Calculated properties

According to r2SCAN+rVV10, spinel MnSc2S4 has a cell volume per atom of 21.1 A^3/atom. In the lab, MnSc2S4 (Fd-3m) shows a volume of 21.30 Å³/atom (diffraction).